Calculated properties

Compound  Space group  lab value  Theory  Remark  Result
orthorhombic Lu<sub>3</sub>Ni<sub>2</sub>TaO<sub>9</sub>  #19  -  r2SCAN+U  -  total magnetic moment per atom 0.00 μB/atom
tetragonal LaMnSbO  #129  -  r2SCAN+U  -  density 6.22 g/cm3
tetragonal AlPO<sub>4</sub>  #82  -  G0W0 from r2SCAN  -  computed smallest vertical QP gap minus fundamental QP gap (G₀W₀ without e–h interaction) 0.00 eV
trigonal Li<sub>7</sub>Y<sub>3</sub>Ag<sub>2</sub>P<sub>6</sub>  #157  -  r2SCAN  -  total magnetic moment per atom 0.00 μB/atom
orthorhombic LiCrTiO<sub>4</sub>  #74  -  r2SCAN  -  total magnetic moment per atom 0.00 μB/atom
orthorhombic Ca<sub>2</sub>CeScO<sub>5</sub>  #63  -  r2SCAN+U  the magnetic order is undecided  maximum local magnetic moment 0.92 μ_B; volume magnetization μ<sub>0M</sub> 0.09 T; energy advantage of parallel spin alignment over the best alternative arrangement 0.0 meV per magnetic atom
tetragonal CeScAs  #139  -  r2SCAN  -  density 5.87 g/cm3; signed distance to the hull of all other phases (positive above) 26 meV/atom; cohesive energy per atom 4.77 eV per atom; density of states at the Fermi level 0.74 per eV per atom
Al3O3N  R-3m  -  HSE06  -  total magnetic moment per atom 0.00 μB/atom
hexagonal CeNiIrH<sub>2</sub>  #194  -  r2SCAN  -  volume 13.0 A^3/atom
monoclinic Hg<sub>2</sub>As<sub>3</sub>Br  #15  -  HSE06  -  computed minimum direct band gap 1.83 eV
rhombohedral Co<sub>3</sub>Cr<sub>3</sub>Se<sub>8</sub>  #166  -  r2SCAN  -  volume 19.8 A^3/atom
RaCdSnTe4  I-4  -  r2SCAN+rVV10  -  E<sub>f</sub> -0.80 eV per atom
Nb3Co5B2  P4/mbm  -  r2SCAN  -  volume 11.6 A^3/atom
kalsilite (KAlSiO<sub>4</sub>)  #173  density = 2.61 g/cm³ (kalsilite)  r2SCAN  -  density 2.61 g/cm3; signed distance to the hull of all other phases (positive above) -52 meV/atom; cohesive energy per atom 5.95 eV per atom
hexagonal BaCrO<sub>3</sub>  #194  -  r2SCAN+rVV10  -  volume 13.5 A^3/atom
tetragonal Ti<sub>2</sub>OsCu<sub>2</sub>  #139  -  PBE  -  density 9.80 g/cm3; signed distance to the hull of all other phases (positive above) 2 meV/atom; cohesive energy per atom 5.56 eV per atom; density of states at the Fermi level 0.61 per eV per atom
orthorhombic K<sub>2</sub>CrBr<sub>4</sub>  #64  -  r2SCAN+rVV10 fit to orders  -  spin-wave bandwidth from exchange constants fitted to magnetic orderings 175 meV; θ<sub>CW</sub> (fit to energies of magnetic configurations) 676 K
orthorhombic ZrSnSe<sub>3</sub>  #62  band gap = 1.0 eV (orthorhombic needle-like phase, single crystal, 300 K, spectroscopic ellipsometry)  HSE06  -  computed E<sub>gap</sub> 1.19 eV
cubic MnCr<sub>2</sub>Se<sub>4</sub>  #227  -  HSE06  -  computed E<sub>gap</sub> 1.13 eV
triclinic Na<sub>7</sub>LiGe<sub>2</sub>O<sub>8</sub>  #2  -  r2SCAN  -  density 3.15 g/cm3; signed distance to the hull of all other phases (positive above) 8 meV/atom; cohesive energy per atom 4.10 eV per atom
rhombohedral BaHfF<sub>6</sub>  #148  -  HSE06  -  computed minimum direct band gap 9.74 eV
ZrHgGa  Cmmm  -  r2SCAN  -  E<sub>f</sub> -0.39 eV per atom
monoclinic BaLu(BO<sub>3</sub>)(CO<sub>3</sub>)  #11  -  PBE  -  total magnetic moment per atom 0.00 μB/atom
orthorhombic Mn<sub>2</sub>SnSe<sub>4</sub>  #65  -  r2SCAN  -  E<sub>f</sub> -0.70 eV per atom